Crystal	Symmetry	expt.	Functional	Result
NbCo4Ir	F-43m	-	DFT-r2SCAN	magnetic moment at the Nb site -0.33 Bohr magnetons; magnetic moment at the Co site 1.96 Bohr magnetons; magnetic moment at the Ir site 0.53 Bohr magnetons
CoPt3	Pmmm	CoPt3 (L1_2 ordered, Pm-3m): ordered moment = 1.64 μB (for Co, bulk, chemically ordered, polarized neutron scattering)	DFT-r2SCAN	magnetic moment at the Co site 2.28 Bohr magnetons
Au3Pd12Co	No. 123	-	DFT-r2SCAN	magnetic moment at the Co site 2.35 Bohr magnetons
Rb3CmAt6	No. 5	-	r2SCAN+rVV10	Cm magnetic moment 6.87 Bohr magnetons
YbKO2	No. 194	-	DFT-r2SCAN	magnetic moment at the Yb site 0.91 Bohr magnetons; magnetic moment at the O site 0.04 Bohr magnetons
CuHgH2F8	P-1	-	r2SCAN+rVV10	magnetic moment at the Cu site 0.15 Bohr magnetons
PdNiMg2	No. 123	-	DFT-r2SCAN	magnetic moment at the Ni site 0.40 Bohr magnetons
RuPuBa2O6	No. 225	-	DFT-r2SCAN	magnetic moment at the Pu site 3.43 Bohr magnetons; magnetic moment at the Ru site -1.07 Bohr magnetons; magnetic moment at the O site -0.11 Bohr magnetons
CeCo9Ga4	I4/mcm	-	DFT-r2SCAN	magnetic moment at the Ce site -0.91 Bohr magnetons; magnetic moment at the Ga site -0.05 Bohr magnetons
AmCe4O9	No. 44	-	r2SCAN+U	magnetic moment at the Am site 5.31 Bohr magnetons
U2AsN2	No. 164	ordered moment = 1.6 μB (for U, 4 K, neutron diffraction)	DFT-r2SCAN	magnetic moment at the U site 1.31 Bohr magnetons; magnetic moment at the As site -0.15 Bohr magnetons; magnetic moment at the N site -0.12 Bohr magnetons
Zn5Ag4Ti	No. 123	-	DFT-r2SCAN	magnetic moment at the Ti site 0.78 Bohr magnetons
FeGdNaH6	No. 216	-	DFT-r2SCAN	magnetic moment at the Gd site 6.92 Bohr magnetons; magnetic moment at the Fe site -0.06 Bohr magnetons
Ni14PtSn	Amm2	-	DFT-r2SCAN	magnetic moment at the Pt site 0.17 Bohr magnetons
Y5Zr4Co4	I4/m	-	DFT-r2SCAN	magnetic moment at the Zr site -0.12 Bohr magnetons; magnetic moment at the Co site 1.35 Bohr magnetons
NpNa2RbBr6	No. 146	-	r2SCAN+rVV10	magnetic moment at the Np site 3.77 Bohr magnetons
MnBiCa2O6	No. 36	-	r2SCAN+U	magnetic moment at the Mn site 1.57 Bohr magnetons
CrK3F6	No. 225	-	r2SCAN+U	magnetic moment at the Cr site 2.40 Bohr magnetons
Zr4TiFe5	P4/mmm	-	DFT-r2SCAN	magnetic moment at the Ti site -1.04 Bohr magnetons
CaScSn	Pnma	-	DFT-r2SCAN	magnetic moment at the Ca site 0.08 Bohr magnetons; magnetic moment at the Sc site 0.52 Bohr magnetons; magnetic moment at the Sn site -0.04 Bohr magnetons
MoNaSiO5	No. 15	-	r2SCAN+U	magnetic moment at the Mo site 0.56 Bohr magnetons
RuI2Br	No. 40	-	r2SCAN+rVV10	magnetic moment at the Ru site 0.73 Bohr magnetons; magnetic moment at the Br site 0.03 Bohr magnetons
Ga8Fe4Sc	No. 139	-	DFT-r2SCAN	magnetic moment at the Sc site -0.12 Bohr magnetons; magnetic moment at the Fe site 2.27 Bohr magnetons
Am6NiSi2S14	No. 143	-	DFT-r2SCAN	magnetic moment at the Ni site -1.38 Bohr magnetons
Ag5CuCl8	I-4	-	r2SCAN+U+rVV10	magnetic moment at the Cu site 0.53 Bohr magnetons
NiY3Si3	No. 44	-	DFT-r2SCAN	magnetic moment at the Ni site -0.04 Bohr magnetons
AlIn3Ti12	No. 123	-	DFT-r2SCAN	magnetic moment at the Al site -0.05 Bohr magnetons
CoFe6Mn	No. 166	-	DFT-r2SCAN	magnetic moment at the Mn site 3.44 Bohr magnetons; magnetic moment at the Co site 1.94 Bohr magnetons
europium hydride chloride (EuHCl)	No. 129	-	DFT-r2SCAN	magnetic moment at the Eu site 6.71 Bohr magnetons
NbAmEuSrO6	No. 2	-	DFT-r2SCAN	magnetic moment at the Eu site 6.55 Bohr magnetons
VPd11	Cmmm	-	DFT-r2SCAN	magnetic moment at the V site -0.82 Bohr magnetons
NpCe2Rb3S6	No. 12	-	r2SCAN+rVV10	magnetic moment at the Ce site 1.02 Bohr magnetons; magnetic moment at the Np site 3.64 Bohr magnetons